First-principles data

compound  symmetry  case  method  remark  result  experiment
hcp Mg  P63/mmc  at 2 GPa  PBE  doubtful  density of states within about 0.2 eV of the Fermi level 0.365 states/eV per atom  -
hexagonal WC  #187  -  PBEsol  -  density of states within about 0.2 eV of the Fermi level 0.147 states/eV per atom; Drude plasma energy (mean over directions) 3.320 eV; Drude plasma energy (in the basal plane) 3.353 eV; Drude plasma energy (along c) 3.254 eV; resistivity times mean free path, ρλ (mean over directions) 24.75 10⁻¹⁶ Ω m²; resistivity times mean free path, ρλ (in the basal plane) 23.48 10⁻¹⁶ Ω m²  -
NbRuGa<sub>2</sub>  #119  using the NbRuAl<sub>2</sub> cell parameters  PBEsol  -  density of states within about 0.2 eV of the Fermi level 0.559 states/eV per atom; mean Fermi velocity 3.627 10⁵ m/s  -
L12 PtCu<sub>3</sub>  -  -  PW91  doubtful  density of states within about 0.2 eV of the Fermi level 0.422 states/eV per atom; mean Fermi velocity 5.583 10⁵ m/s  -
LaGa<sub>2</sub>  #191  -  LDA (VWN)  -  density of states within about 0.2 eV of the Fermi level 0.567 states/eV per atom; mean Fermi velocity 4.498 10⁵ m/s  -
TaP  #187  -  rev-vdW-DF2  -  density of states within about 0.2 eV of the Fermi level 0.146 states/eV per atom; Drude plasma energy (mean over directions) 2.071 eV; Drude plasma energy (in the basal plane) 1.851 eV; Drude plasma energy (along c) 2.452 eV; resistivity times mean free path, ρλ (mean over directions) 52.54 10⁻¹⁶ Ω m²; resistivity times mean free path, ρλ (in the basal plane) 61.55 10⁻¹⁶ Ω m²  -
B1 ZrC  -  under biaxial strain of +3% in the (001) plane  LDA  -  density of states within about 0.2 eV of the Fermi level 0.149 states/eV per atom; energy relative to the unstrained cell 35.77 meV/atom; mean in-plane stress, positive in tension 14.94 GPa  -
hcp Tc  -  -  r2SCAN  -  density of states within about 0.2 eV of the Fermi level 0.996 states/eV per atom; mean Fermi velocity 5.421 10⁵ m/s; Drude plasma energy (mean over directions) 8.321 eV; Drude plasma energy (in the basal plane) 7.717 eV; Drude plasma energy (along c) 9.413 eV; resistivity times mean free path, ρλ (mean over directions) 4.884 10⁻¹⁶ Ω m²  -
BaAu<sub>2</sub>  #191  +1% (10-10) biaxial strain, out-of-plane dimension fixed  r2SCAN  -  density of states within about 0.2 eV of the Fermi level 0.318 states/eV per atom; mean Fermi velocity 6.275 10⁵ m/s; Drude plasma energy (mean over directions) 4.158 eV; resistivity times mean free path, ρλ (mean over directions) 24.50 10⁻¹⁶ Ω m²; energy relative to the unstrained cell 1.827 meV/atom; mean in-plane stress, positive in tension 1.012 GPa  -
ZrIn  #129  -  PW91+SOC  -  density of states within about 0.2 eV of the Fermi level 1.247 states/eV per atom; mean Fermi velocity 3.080 10⁵ m/s  -
HfZr<sub>3</sub>C<sub>4</sub>  #123  -  PBEsol  -  density of states within about 0.2 eV of the Fermi level 0.145 states/eV per atom  -
P-Ti<sub>3</sub>AlC  -  under biaxial strain of -2.25% in the (001) plane  r2SCAN  -  density of states within about 0.2 eV of the Fermi level 0.577 states/eV per atom; Drude plasma energy (mean over directions) 3.259 eV; Drude plasma energy (in the basal plane) 3.090 eV; Drude plasma energy (along c) 3.574 eV; resistivity times mean free path, ρλ (mean over directions) 15.27 10⁻¹⁶ Ω m²; resistivity times mean free path, ρλ (in the basal plane) 16.82 10⁻¹⁶ Ω m²  -
ZrCu<sub>2</sub>Zn  #225  -  PBEsol  -  density of states within about 0.2 eV of the Fermi level 0.337 states/eV per atom; mean Fermi velocity 5.554 10⁵ m/s; shear modulus (Hill average) 46.22 GPa; Young's modulus (Hill average) 124.8 GPa; elastic constant C11 175.9 GPa; elastic constant C12 119.8 GPa  -
AlWMoNi  #216  -  LDA  -  density of states within about 0.2 eV of the Fermi level 0.832 states/eV per atom; mean Fermi velocity 3.103 10⁵ m/s; shear modulus (Hill average) 66.62 GPa; Young's modulus (Hill average) 182.9 GPa; elastic constant C11 291.3 GPa; elastic constant C12 214.1 GPa  -
V  #229  at 16 GPa  LDA  -  density of states within about 0.2 eV of the Fermi level 1.556 states/eV per atom; mean Fermi velocity 4.540 10⁵ m/s; Drude plasma energy (mean over directions) 9.384 eV; resistivity times mean free path, ρλ (mean over directions) 3.059 10⁻¹⁶ Ω m²  V (Im-3m) at ambient pressure: plasma energy 4.9 eV (295 K, Drude fit)
Lu  #194  at 1.5 GPa  PBE  -  density of states within about 0.2 eV of the Fermi level 1.652 states/eV per atom; mean Fermi velocity 3.154 10⁵ m/s  -